According to HSE06, BaLaZn2Ga2 (P-3m1) has an average volume per atom of 26 Å³/atom.

According to HSE06, EuNi2Si2 (I4/mmm) has a density of states N(E) averaged over approximately EF ± 0.4 eV of 0.502 states/eV per atom and a max. atomic spin moment ms of 6.881 Bohr magnetons.

According to PBEsol, Mg3LaAl8 (P3m1) has a bulk resistivity at room temperature of 22 uOhm cm.

In experiments on unstrained BaCu3O4 (Cmmm), the volume is 14.80 Å³/atom (diffraction). According to BEEF-vdW, BaCu₃O₄ (Cmmm) (+3% (010) biaxial strain) has an average volume per atom of 16 Å³/atom.